Calculated properties

## ZrWO5 [Pm, No. 6], (100) in-plane biaxial strain of -1.5%
HSE06@PBE results
calculated bandgap energy: 2.89 eV

## NaSnP [P63mc, No. 186]
DFT (PBE) results
lattice parameter a: 3.931 Å
unit cell dimension c: 11.75 Å
density ρ: 3.647 g/cm³
mean nearest-neighbor separation: 2.742 Å
shortest Na nearest-neighbour distance: 2.967 Å
maximum first-shell Na–neighbour separation r_max: 2.967 Å
lab value: a = 3.882, c = 11.68 Å (298 K, powder XRD)

## PtNi3 [Cmmm, No. 65]
LAK results
remark: doubtful: it includes the strain energy of another functional's geometry
ΔE_f: -0.10 eV atom⁻¹

## TaSbO5 [I4mm], at 20 GPa
DFT (PBEsol) results
mean atomic volume: 15.5 Å³/atom

## SnPtTe4 [C2/m, No. 12]
PBE+D3(BJ) results
mean atomic volume: 27.3 Å³/atom

## δ′-LiAl3, sheared by +4.5% between the [001] and [110] axes
r2SCAN+D3(BJ)-ATM results
remark: without LO-TO splitting
ω_max(Γ): 415 cm^-1

## CdZn5S5Se [P3m1, No. 156], (11-20) in-plane biaxial strain of -2%
DFT (PBE) results
relative change in the (11-20) interplanar spacing: 1.822 %

## InTaSe4 [P-6m2, No. 187]
PBE+D3(BJ) results
near-Fermi-level density of states (DOS, window half-width ≈ 0.2 eV): 0.789 states/eV per atom